Crystal  Symmetry  expt.  Theory  Remark  Result
tetragonal Ca2La4Sb3N2  I4/mmm  -  r2SCAN+rVV10  -  formation energy -1.39 eV per atom
orthorhombic TaGaAl  Cmcm  -  DFT (r2SCAN)  -  mean Bader charge (Ta) 0.26 e; mean Bader charge (Ga) -0.62 e; mean Bader charge (Al) 0.36 e
tetragonal Na2AgBr2Cl  I4/mmm  -  r2SCAN+rVV10  -  volume 23.7 Å³ per atom
monoclinic Ni6Pt  C2/m  -  DFT (r2SCAN)  -  formation energy -0.02 eV per atom
Pt12InSn3  P4/mmm  -  DFT (r2SCAN)  -  reflectance (450 nm) 60 %; reflectance (550 nm) 65 %; reflectance (633 nm) 63 %; reflectance (650 nm) 63 %
monoclinic C9H14O5  P21  -  hybrid DFT (HSE06)  -  calculated least direct gap 6.17 eV; calculated band gap with spin-orbit coupling 6.16 eV
Rb3Bi3US8  R-3m  -  r2SCAN+rVV10  -  formation energy -1.10 eV per atom
tetragonal SrRhCuGe2  I-4m2  -  DFT (r2SCAN)  -  interband ε2 (0.5 eV) 57; interband ε2 (0.75 eV) 36; interband ε2 (1 eV) 16; interband ε2 (1.25 eV) 10; interband ε2 (1.5 eV) 9.4; interband ε2 (2 eV) 5.4
Tl3U3HfS8  R-3m  -  r2SCAN+rVV10  -  volume 27.3 Å³ per atom
Ba2CuGa7  P4mm  -  DFT (r2SCAN)  -  permittivity at 633 nm (ε1) -3.4; permittivity at 633 nm (ε2) 23
monoclinic SrCuAlS3  P21/m  -  hybrid DFT (HSE06)  -  calculated band gap 2.19 eV
tetragonal PtCu4Au5  P4/mmm  -  DFT (r2SCAN)  -  shear modulus 31.7 GPa; Young's modulus 89.4 GPa; Poisson ratio 0.41; density 16 g/cm³; hydrostatic bulk modulus 168 GPa; universal anisotropy index 4.8
orthorhombic Ca2IrCuAl4  Amm2  -  DFT (r2SCAN)  -  interband ε2 (0.5 eV) 87; interband ε2 (0.75 eV) 51; interband ε2 (1 eV) 29; interband ε2 (1.25 eV) 21; interband ε2 (1.5 eV) 18; interband ε2 (2 eV) 12
tetragonal Sc4ZrAg3  P4/mmm  -  DFT (r2SCAN)  -  volume 20.9 Å³ per atom
Sr3CrTi2O9  C2/m  -  r2SCAN+U  -  elastic constant (C44) 121 GPa; elastic constant (C55) 119 GPa; elastic constant (C66) 122 GPa; elastic constant (C15) 3.5 GPa; elastic constant (C25) -0.5 GPa; elastic constant (C35) 3.0 GPa
orthorhombic La3Mg4Ni4  Immm  -  DFT (r2SCAN)  metallic, and in good metals electrons carry most of the heat  bulk over shear modulus 3.45; longitudinal sound speed 3.91 km/s; transverse sound speed 1.79 km/s; mean sound speed 2.02 km/s; Debye temperature 218 K; minimum lattice thermal conductivity 0.55 W/(m K)
monoclinic KBiTe2O8  C2/c  -  DFT (r2SCAN)  -  formation energy -1.30 eV per atom
orthorhombic La2Cu2Ga  Immm  -  DFT (r2SCAN)  -  interband ε2 (0.5 eV) 63; interband ε2 (0.75 eV) 47; interband ε2 (1 eV) 39; interband ε2 (1.25 eV) 38; interband ε2 (1.5 eV) 35; interband ε2 (2 eV) 21
monoclinic Nb2PtTe6  C2/m  -  r2SCAN+rVV10  -  states at the Fermi level 0.21 per eV per atom
Sc3Ag3Ge2Si  P-62m  -  DFT (r2SCAN)  -  elastic constant (C11) 188 GPa; elastic constant (C12) 60.5 GPa; elastic constant (C13) 68.3 GPa; elastic constant (C33) 174 GPa; elastic constant (C44) 70.6 GPa
orthorhombic K3Ti(O2)2F3  Cmcm  K3Ti(O2)2F3 (Cmc21): volume 15.58 Å³/atom (diffraction)  DFT (r2SCAN)  -  volume 15.4 Å³ per atom
orthorhombic K2SrF4  Pbam  -  r2SCAN + SOC  -  valence spin splitting 0.00 meV; valence spin splitting coefficient α 0.00 eV Å; conduction spin splitting 0.00 meV; conduction spin splitting coefficient α 0.00 eV Å
trigonal KTlSiF6  P312  -  r2SCAN shifted to the HSE06 gap + SOC  -  onset of direct absorption at 1 per μm 6.39 eV; calculated onset above band gap 0.00 eV; onset of direct absorption at 10 per μm 6.72 eV; direct absorption at 589 nm 0.00 per μm; efficiency of an ideal solar cell 0.5 μm thick by direct absorption 0.0 %
triclinic Y2ZnCrO6  P-1  -  r2SCAN + SOC  -  magnetic anisotropy constant 0.051 MJ/m³; magnetic anisotropy energy 0.035 meV per magnetic atom; spin magnetisation 0.21 T
orthorhombic La2Fe  Pnma  -  DFT (r2SCAN)  -  mean spins with what they induce (Fe) 1.81 μB
trigonal KNaRuBr6  P312  -  r2SCAN+rVV10  -  hole mass (in the ab plane) 4.9 m_e; hole mass (along c) 5.6 m_e
monoclinic Li4GdBiO6  C2  -  DFT (r2SCAN)  -  mean Bader basin volume (Li) 3.3 Å³; mean Bader basin volume (Gd) 14.3 Å³; mean Bader basin volume (Bi) 12.3 Å³; mean Bader basin volume (O) 16.1 Å³
cubic La7Bi  Fm-3m  -  DFT (r2SCAN)  -  calculated band gap 0.00 eV
Ag2Zn  P-62m  -  DFT (r2SCAN)  -  electrons per atom (filled shells, Ag 4d) 9.9; band centre from the Fermi level (filled shells, Ag 4d) -5.08 eV; electrons per atom (filled shells, Zn 3d) 10; band centre from the Fermi level (filled shells, Zn 3d) -7.69 eV
monoclinic C11H14Cl2O  P21  -  r2SCAN+rVV10  -  calculated band gap 3.37 eV
Sc5Si3  P63/mcm  -  DFT (r2SCAN)  -  states at the Fermi level 0.60 per eV per atom
tetragonal LaPd6Au  P4/mmm  -  DFT (r2SCAN)  metallic, and in good metals electrons carry most of the heat  bulk over shear modulus 3.87; longitudinal sound speed 3.98 km/s; transverse sound speed 1.74 km/s; mean sound speed 1.97 km/s; Debye temperature 228 K; minimum lattice thermal conductivity 0.63 W/(m K)